Calculated properties

With LAK, we obtain for CsSmCdSe3 (cesium samarium cadmium selenide) (space group Cmcm) a ΔHf of -1.57 eV/atom.

Calculations on Ni3P (space group I-4) with PBEsol yield a net magnetic moment μ of 0.00 Bohr magnetons per atom.

With HSEsol, we obtain for NaSb (sodium antimonide) (space group P21/c) a ΔHf of -0.39 eV/atom. Experimentally, NaSb (P21/c) has a formation enthalpy of -15.8 kcal/mol (monoclinic, 298 K).

Calculations on magnesium ferrite (space group Imma) with r²SCAN+U yield a ΔHf of -2.11 eV/atom. In the lab, MgFe2O4 (magnesioferrite, inverse spinel, Fd-3m) shows a formation enthalpy of -1427 kJ/mol (298 K).

Calculations on Cd4P2I3 (space group Pbca) with HSE06+D3 yield a calculated smallest direct gap of 2.48 eV.

With BLYP, we obtain for tetragonal erbium orthophosphate (remark: the highest polar mode's) an ωTO(Γ) of 991 cm^-1.

With r²SCAN0, we obtain for B2 TmCd a V/N of 24.7 Å3/atom. In the lab, it shows a volume of 24.21 Å³/atom (diffraction).

Calculations on YSAG (yttrium scandium aluminum garnet) with HSEsol yield a lattice parameter a of 12.230 Å. As measured, it has a = 12.271 Å (diffraction).

With LDA, we obtain for berthierite (FeSb2S4) a V/N of 18.4 Å3/atom. In experiments on it, the volume is 21.65 Å³/atom (diffraction).

Calculations on trirutile zinc antimonate with r²SCAN0 yield a V/N of 11.0 Å3/atom. When it is measured, the volume is 11.19 Å³/atom (diffraction).

Calculations on ZrPd (space group Cmcm) with r2SCAN yield a lattice parameter a of 3.374 Å, a unit cell dimension b of 10.415 Å and a lattice parameter c of 4.335 Å.

Calculations on rock-salt CoO (space group Fm-3m) with PBE+U yield a high-frequency dielectric constant of 6.20. Experiment gives it an electronic permittivity of 5.3 (experimental column of Table I).

Calculations on barium zinc oxysulfide (space group Cmcm) with revPBE+D3 yield a V/N of 19.1 Å3/atom. Measurements on it find a volume of 19.47 Å³/atom (240 K, diffraction).

Calculations on rock-salt calcium selenide with LDA (remark: of the electrons alone, at long wavelengths) yield an optical index n of 2.45 and a birefringence Δn of 0.000. In the lab, it shows a refractive index of 2.274 (B1, at 589 nm).

With r2SCAN, we obtain for MgCu2 intermetallic (space group Fd-3m) a lattice parameter a of 6.961 Å. Measurements on it find a = 7.05 Å (cubic Laves, MgCu2 type).

With r²SCAN+U, we obtain for perovskite KCoF3 (space group Pm-3m) (remark: without LO-TO splitting) a highest-frequency Γ mode without LO–TO splitting of 443 cm^-1. In the lab, it shows a highest zone-centre phonon of 423 cm⁻¹ (at room temperature, by infrared reflectivity, on a single crystal).

Calculations on hcp cobalt with vdW-DF3-opt2 yield a bulk modulus B0 of 232 GPa. In experiments on it, the bulk modulus is 185 GPa (compressibility).

Calculations on gallium(III) nitride with r²SCAN+D3 (remark: of the electrons alone, at long wavelengths) yield an optical index n of 2.32 and a birefringence Δn of 0.0343. Experiment gives it a refractive index of 2.6 (near the band-gap wavelength).

With G0W0@r²SCAN, plus r²SCAN's shift by spin-orbit coupling, we obtain for LiInS2 (space group Pna21) (on the r2SCAN structure) a calculated smallest direct gap of 3.88 eV. In the lab, it shows a band gap of 3.72 eV (orthorhombic wurtzite-type (beta-NaFeO2 type), single crystal, 80 K, optical absorption edge).

Calculations on bismuth selenoiodide (space group Pnma) with r²SCAN0 yield a calculated bandgap of 3.12 eV. As measured, BiSeI (Pnma) has an optical gap of 1.28 eV (optical absorption).

With PBE+D3, we obtain for rock-salt europium(II) telluride (space group Fm-3m) a spin moment of europium of 6.82 μB. Experiment gives it an ordered moment of 6.94 μB (NaCl type, for Eu, extrapolated to 0 K).

Calculations on Tl2SnS3 (thallium tin sulfide) (space group C2/m) (on the r2SCAN+rVV10 structure) with DD-r²SCANH with spin-orbit coupling yield a calculated smallest direct gap of 1.72 eV. In experiments on it, the band gap is 1.44 eV (monoclinic).

Calculations on L21 Ni2ZrAl with revTPSS yield a ΔHf of -0.59 eV/atom.

Calculations on BaHgSe2 (barium mercury selenide) (space group Pmc21) with optB88-vdW yield a calculated smallest direct gap of 0.88 eV. As measured, it has a band gap of 1.56 eV (optical diffuse reflectance spectroscopy).

With PBE0, we obtain for monoclinic lanthanum orthophosphate an elastic modulus C33 of 170 GPa, an elastic modulus C44 of 47.2 GPa and an elastic modulus C66 of 47.5 GPa.

With r²SCAN-L, we obtain for chalcopyrite copper gallium disulfide a lattice parameter a of 5.340 Å and a lattice parameter c of 10.548 Å. In the lab, it shows a = 5.36, c = 10.49 Å (chalcopyrite, 298 K).

With r²SCAN+rVV10, we obtain for LiZnPO4 (space group Cc) a lattice parameter a of 17.171 Å, a unit cell dimension b of 9.682 Å, a lattice parameter c of 16.950 Å and a β angle of 111.13 °.

With optB88-vdW, we obtain for C15 ZrFe2 (space group Fd-3m) a lattice parameter a of 7.003 Å. Measurements on it find a = 7.07 Å (cubic).

With HSEsol, we obtain for Li2ZrF6 (space group P-31m) a lattice parameter a of 4.933 Å and a lattice parameter c of 4.616 Å. Measurements on it find a = 4.973, c = 4.658 Å (diffraction).

With r²SCANh, we obtain for Tl4PbTe3 (thallium lead telluride) (space group I4/mcm) (on the r2SCAN+rVV10 structure) a calculated bandgap of 0.69 eV. Experimentally, it has a band gap of 0.19 eV (tetragonal, single crystal, ellipsometry / UV-vis diffuse reflectance).

Calculations on AlCl3 (space group C2/m) with LAK yield a ΔHf of -1.82 eV/atom. Experimentally, AlCl3 (C2/m) has a formation enthalpy of -704.2 kJ/mol (298.15 K).

Calculations on AgGaTe2 (space group I-42d) with PBE0 yield a calculated bandgap of 1.79 eV. When AgGaTe2 (I-42d) is measured, the band gap is 1.32 eV (chalcopyrite, 298 K, direct).